DFT results

formula  space group  case  theory  work function φ [eV]  experimental value
A15 V3Si  Pm-3n  (210) surface  r²SCAN  4.35  V3Si (A15 (beta-tungsten structure), Pm-3n): work function 4.4 eV ((001) face, previous measurement quoted)
Cu3HgTe2  C2/m  (001) surface  r2SCAN+rVV10  5.03  -
Ba₂CaSn₂N₂ (20-1) surface  P2₁/m  -  r²SCAN  2.56  -
BaCdBi₂ (114) surface  I4/mmm  -  r²SCAN  3.47  -